Calculated properties

When NiPd$_2$Zn (space group P4/mmm) is calculated with MACE-MPA-0 (machine-learned potential) (remark: without LO-TO splitting), the top optical phonon is 209 cm-1.
We ran PBEsol+D3 on S (space group P3$_2$21) (remark: without LO-TO splitting) and found that its top optical phonon is 489 cm-1. In the lab, S (Fddd) shows a highest zone-centre phonon of 476.8 cm⁻¹ (vibrational spectroscopy below 20 K).
We ran PBEsol on zincblende GeC (space group F$\bar{4}$3m) (-1.5% biaxial strain parallel to (110)) (remark: without LO-TO splitting) and found that its top optical phonon is 687 cm-1.
When TiRu$_3$Al$_2$ (space group P$\bar{3}$m1) is calculated with PET-OMat-S (machine-learned potential) (remark: without LO-TO splitting), the top optical phonon is 317 cm-1.
We ran MACE-MPA-0 (machine-learned potential) on GeSiO$_4$ (space group Cmmm) (remark: without LO-TO splitting) and found that its top optical phonon is 859 cm-1.
We ran SevenNet-0 (machine-learned potential) on TiZrCrN$_3$ (space group I4mm) (remark: without LO-TO splitting) and found that its top optical phonon is 547 cm-1.
We ran PBEsol on an isolated sheet of FeSe (remark: doubtful; without LO-TO splitting) and found that its top optical phonon is 347 cm-1.
We ran LDA on CaF2 (space group Fm-3m) (remark: without LO-TO splitting) and found that its top optical phonon is 343 cm-1. In experiments on CaF2 (Fm-3m), the highest zone-centre phonon is 320 cm⁻¹ (fluorite, Raman spectroscopy).
We ran MACE-MPA-0 (machine-learned potential) on GaAlPSb (space group R3m) (remark: without LO-TO splitting) and found that its top optical phonon is 373 cm-1.
We ran GFN1-xTB (tight binding) on Ga$_4$P$_3$As (space group Amm2) (remark: without LO-TO splitting) and found that its top optical phonon is 311 cm-1.
When GaP (space group R$\bar{3}$m) is calculated with PBEsol (remark: without LO-TO splitting), the top optical phonon is 459 cm-1. When GaP (zinc blende, F-43m) is measured, the highest zone-centre phonon is 367 cm⁻¹ (Raman spectroscopy).
We ran PBEsol on rock-salt LaAs (space group Fm-3m) (remark: without LO-TO splitting) and found that its top optical phonon is 130 cm-1.
When an isolated sheet of ZrNCl (under an in-plane biaxial strain of +1.2%) is calculated with PBEsol (remark: without LO-TO splitting), the top optical phonon is 620 cm-1.
When Rb$_2$PdC$_2$ (space group P$\bar{3}$m1) is calculated with PBEsol (remark: without LO-TO splitting), the top optical phonon is 1841 cm-1. As measured, it has a highest zone-centre phonon of 1842 cm⁻¹ (powder, Raman).
We ran optB88-vdW on TiS$_2$ (space group P$\bar{3}$m1) (remark: without LO-TO splitting) and found that its top optical phonon is 356 cm-1.
We ran PBE on Y$_3$GaO$_6$ (space group R3) (remark: without LO-TO splitting) and found that its top optical phonon is 589 cm-1.
We ran PET-OMat-S (machine-learned potential) on MnBiFe2O6 (space group R3) (remark: not the ground state; without LO-TO splitting) and found that its top optical phonon is 591 cm-1.
We ran PBE on Mg$_6$S$_3$Te$_2$Se (space group P31m) (remark: without LO-TO splitting) and found that its top optical phonon is 331 cm-1.
We ran r²SCAN on TiTaRu$_2$ (space group P4/mmm) (4 GPa) (remark: without LO-TO splitting) and found that its top optical phonon is 280 cm-1.
We ran EAM (force field) on PtAu (space group P4/mmm) (-1% biaxial strain in the (110) plane) (remark: without LO-TO splitting) and found that its top optical phonon is 147 cm-1.
We ran PBEsol on PbZnSSe (space group P3m1) (remark: without LO-TO splitting) and found that its top optical phonon is 289 cm-1.
When rocksalt InSb (space group Fm$\bar{3}$m) is calculated with PBE (remark: without LO-TO splitting), the top optical phonon is 98 cm-1. In the lab, InSb (zinc blende, F-43m) shows a highest zone-centre phonon of 180 cm⁻¹ (Raman spectroscopy).
We ran r²SCAN on NbTa2O6 (space group P-3m1) (remark: without LO-TO splitting) and found that its top optical phonon is 623 cm-1.
When Al$_2$NP (space group R3m) is calculated with PBEsol (remark: without LO-TO splitting), the top optical phonon is 639 cm-1.
When Pb$_2$TiNbO$_6$ (space group Amm2) is calculated with MACE-MPA-0 (machine-learned potential) (remark: doubtful: it relaxed to a cell whose proportions differ from the given one's by over 8%; without LO-TO splitting), the top optical phonon is 716 cm-1.
We ran PBEsol on Na$_4$HgP$_2$ (space group R$\bar{3}$m) (remark: without LO-TO splitting) and found that its top optical phonon is 339 cm-1. Experiment gives it a highest zone-centre phonon of 350 cm⁻¹ (powder, far-infrared absorption).
When zincblende SiGe is calculated with LDA (remark: without LO-TO splitting), the top optical phonon is 416 cm-1. Experiment gives Si0.5Ge0.5 (diamond-type random alloy, Fd-3m) a highest zone-centre phonon of 490 cm⁻¹ (film, 300 K, Raman scattering).
When In$_2$Ga$_2$AlN$_5$ (space group Imm2) is calculated with MACE-MPA-0 (machine-learned potential) (remark: without LO-TO splitting), the top optical phonon is 687 cm-1.
When Cs$_2$AgGaCl$_6$ (space group P$\bar{3}$m1) (uniaxially strained by +1.6% along [0001]) is calculated with PBE (remark: without LO-TO splitting), the top optical phonon is 252 cm-1.
We ran PET-OMat-S (machine-learned potential) on ZrTi$_3$Si$_4$ (space group Pm) (remark: without LO-TO splitting) and found that its top optical phonon is 427 cm-1.
We ran PBEsol on B2 RuAl (-2% biaxial strain parallel to (001)) (remark: without LO-TO splitting) and found that its top optical phonon is 341 cm-1.
We ran GFN1-xTB (tight binding) on GeSi$_2$ (space group Imm2) (1 GPa) (remark: without LO-TO splitting) and found that its top optical phonon is 444 cm-1.